First-principles data

Crystal  Space group  Case  Theory  Remark  Result  expt.
TiSnS2Se2  P2/m  -  optB86b-vdW  -  density of states within about 0.2 eV of the Fermi energy 0.255 states/eV per atom  -
Fe3Al  Fm-3m  Sn replacing Al (SnAl), substituted fraction x = 1/8  DFT-PBEsol  -  substitutional energy 1.02 eV  -
AuCu3Sn4  P-3m1  -  DFT-PBEsol  -  atomic volume 19.3 Å^3/atom  -
PdNiGaAl  P4mm  (110) facet, 4.2 Å thick layer  DFT-PBE  -  work function 4.62 eV  -
TaNb4N5  Amm2  F replacing N (FN) (site 3 of 5), F doping level: 20%  DFT-PBEsol  -  average bond length at the dopant site (6 nearest neighbors) 2.572 Å; relative change in volume per atom 19.43 %  -
beta-Sn3N4  -  (0001) facet, 6.9 Å thick layer  DFT-PBE  -  valence band maximum below the vacuum level 5.81 eV  Sn3N4 (Fd-3m): ionisation energy 5.9 eV (film)
BaSrSi4  I-4m2  (100) facet, 6.7 Å thick layer  vdW-DF-cx  doubtful: it includes the strain energy of another functional's geometry  specific surface energy 1.06 J/m²  -
WMoGeSi3  Amm2  (010) facet, 9.1 Å thick layer  DFT-PBEsol  -  specific surface energy 2.32 J/m²  -
MgCdPI  P3m1  S replacing P (SP), ε_biaxial = -1%, strain plane (0001) in the ordered-cell basis, doping level 1/9  MACE-MPA-0 (machine-learned potential)  -  substitutional energy -1.33 eV  -
Ti2Ni2Cu2Al9  P3m1  Co replacing Ni (CoNi) (next to 8 Al and 3 Ti), Co doping level: 25%  DFT (LDA)  -  density of states within about 0.4 eV of the Fermi energy 0.459 states/eV per atom  -
Y3Al2  P42/mnm  (100) facet, 16.5 Å thick layer  DFT-r2SCAN  -  work function 3.27 eV  -
Ga3Al2AsSb4  Cm  (010) surface, 4.3 Å film  DFT-PBEsol  -  specific surface energy 0.51 J/m²  -